Computed values

Calculations on rutile-type IrO2 (-1.5% equibiaxial strain in (001)) with GGA-PBEsol yield a V/N of 10.4 A^3/atom. In experiments on unstrained IrO2 (P42/mnm), the volume is 10.68 Å³/atom (diffraction).
Calculations on wurtzite GaAs (external pressure of 0.5 GPa) with GGA-PBE yield a lowest zone-center optical phonon frequency (negative if imaginary) of 54.32 cm⁻¹.